DFT results

When Ni5GaTe2 (I4/mmm) is calculated with r2SCAN+rVV10, the monolayer strain on release from the crystal is -1.2 %, the interlayer d-spacing of the bulk is 9.72 Å and the closest interlayer contact distance is 3.96 Å.
When antimony on the arsenic site in As2O5 (P41212) (4a site (0.1, 0.1, 0), in equilibrium with the host's decomposition products) is calculated with r2SCAN with HSE06 band edges, the formation energy with the Fermi level at midgap is 0.26 eV.
When fluorine on the oxygen site in BaSr3O4 (Cmmm) (Wyckoff site 4h, x = 0.26, y = 0, z = 0.5, growth conditions giving the lowest defect formation energy) is calculated with r2SCAN with HSE06 band edges, the formation energy with the Fermi level at midgap is -1.09 eV.
In experiments on Ba4Ta2O9 (P63/m), the volume is 17.83 Å³/atom (diffraction). We ran r²SCAN on 6H-Ba4Ta2O9 (P63/m) and found that its mean atomic volume is 17.7 Å³/atom.